First-principles data

1. tetragonal Cu2NbTi3 (P4/mmm, #123): PET-OMat-S (machine-learned potential) V/N 15.6 Å3/atom
2. MoPd5 (Cmmm): GGA-PBEsol V/N 14.6 Å3/atom
3. rhombohedral phosphorus (P) (R-3m, #166): rVV10 V/N 25.7 Å3/atom [expt.: P (Cmce): volume = 19.03 Å³/atom (293 K, diffraction)]
4. tetragonal BiIn2Se (P4/mmm, #123): optB86b-vdW V/N 28.2 Å3/atom
5. monoclinic Hf4SSe9Zr (Cm, #8): HSE06+D3 V/N 25.4 Å3/atom
6. B2 yttrium arsenide: r2SCAN meta-GGA V/N 22.8 Å3/atom [expt.: YAs (Fm-3m): volume = 24.21 Å³/atom (diffraction)]
7. L10 RhV, uniaxial [100] strain of -1%: HSE06 hybrid DFT V/N 13.1 Å3/atom [expt.: unstrained RhV (P4/mmm): volume = 13.58 Å³/atom (diffraction)]
8. monoclinic MgNbO6Sr2 (C2/m, #12): r2SCAN meta-GGA V/N 12.8 Å3/atom